PBE run on ScGaN2 (space group P4/mmm), +3% biaxial strain in the (001) plane finished: unit cell dimension a = 3.209 Å, lattice constant c = 4.338 Å, ρ = 5.303 g/cm3, mean NN distance = 2.169 Å, distance from scandium to the closest atom in its first coordination shell = 2.169 Å, longest center-to-vertex distance in the Sc coordination polyhedron = 2.269 Å
MACE-MPA-0 (machine-learned potential) run on Al1 Co2 Ti1 (space group P4/mmm), (110) plane strained biaxially by +1% finished: atomic volume = 12.4 Å³ per atom
r2SCAN+rVV10 run on Al4 In2 N5 Sb1 (space group P3m1), (0001) plane strained biaxially by +1% finished: mean density of states in a window of roughly ±0.4 eV centred on EF = 0.107 states/eV per atom
PBE run on C2 Mo1 (space group P6222) finished: atomic volume = 8.8 Å³ per atom
PBE run on Ga2 N1 P1 (space group P3m1), +0.75% [11-20] uniaxial strain finished: strain energy Es = 0.308 meV/atom, σ (uniaxial, tension positive) = 0.965 GPa
PBE+D3(BJ) run on rock-salt NaBr finished: static relative permittivity = 6.1; vs measured: static permittivity = 6.4
SevenNet-0 (machine-learned potential) run on O6 Pb2 Ru1 Sn1 (space group P4/mmm) finished: atomic volume = 13.5 Å³ per atom
PBE run on Fe1 Ni5 (space group P-3m1), -2.4% [0001] uniaxial strain finished: average lateral strain = 0.614 %
PBE run on ordered CsPbBr1.5I1.5 (space group Pmm2), with the lattice vectors of Cs2Pb2Cl3I3 finished: mean NN distance = 3.193 Å, mean distance d_avg of the 2 nearest atoms from the Br site = 2.987 Å
MACE-MPA-0 (machine-learned potential) run on ordered Sn0.5Si1.5GeC (space group Pmm2), (001) plane strained biaxially by +2.4% (remark: doubtful: it relaxed to a cell whose proportions differ from the given one's by over 8%) finished: strain energy Es = 6.309 meV/atom, average of the two in-plane principal stresses (tension taken as positive) = 2.547 GPa
PBEsol run on ordered In0.5Ga0.5Se, isolated sheet finished: mean 2D Young's modulus = 59.15 N/m
HSE06 run on Al6 Se7 (space group P21/m), (100)-plane biaxial strain: +2%, cell clamped out of plane (remark: doubtful: the step to a band edge, which was taken from another method's bands, may not hold here) finished: calculated lowest direct bandgap = 0.543 eV
optB86b-vdW run on Cd1 Cu1 O2 (space group R3m) finished: mean density of states in a window of roughly ±0.2 eV centred on EF = 0.800 states/eV per atom, ⟨vF⟩ = 1.932 10⁵ m/s, maximum atom-resolved spin moment = 0.000 Bohr magnetons
HSE06 run on TiPtS2Se2, sheet finished: calculated bandgap = 0.80 eV
PBEsol run on La1 Nb1 O8 Si2 (space group I-4m2), (100) plane strained biaxially by +2.4% (remark: doubtful) finished: directionally averaged hole effective mass (harmonic mean) = 1.113 m0
PBE run on NiFe (space group P4mm), -1.5% biaxial strain in the (001) plane finished: ε⊥ (normal to the (001) plane) = 1.516 %